DFT results

Crystal  Space group  Case  Functional  Result  measured
chalcopyrite ZnSnAs2  I-42d  (110) surface, 4.1 Å film  WC  computed band gap 0.90 eV  bulk ZnSnAs2 (I-42d): band gap 0.7 eV (polycrystal, thermal gap from Arrhenius slope of high-temperature conductivity)
niobium monocarbide (NbC)  P63/mmc  (0001) surface, 11.1 Å film  MACE-MPA-0 (machine-learned potential)  surface energy 2.01 J/m²  NbC (Fm-3m): mean surface energy 2.35 J/m²
CsRbPdCl6  F-43m  -  HSE06@PBE  computed band gap 2.59 eV  -
LiAgF2  Pmn21  (100) surface, 9.4 Å film  DFT-PBE  mean distance to the nearest neighbour 1.955 Å; distance between the film's outermost nuclei 7.968 Å; shortest distance between two atoms 1.808 Å  -
In3AlGa2P6  P31m  -  DFT-r2SCAN  lattice constant a 6.936 Å; lattice constant c 6.621 Å  -
bismuth antimonide (BiSb)  R3m  (11-20) surface, 4.4 Å film  DFT-PBEsol  ionization potential 4.20 eV  -
Sn3GeSi2  P3m1  neutral Ge-on-Sn antisite (next to 3 Si and 1 Sn), 24-atom cell, from the pure elements  DFT-PBE  formation energy 0.07 eV  -
CdZnO2  P3m1  (11-20) surface, 6.8 Å film  DFT-r2SCAN  mean distance to the nearest neighbour 1.971 Å; distance between the film's outermost nuclei 5.422 Å; shortest distance between two atoms 1.870 Å  -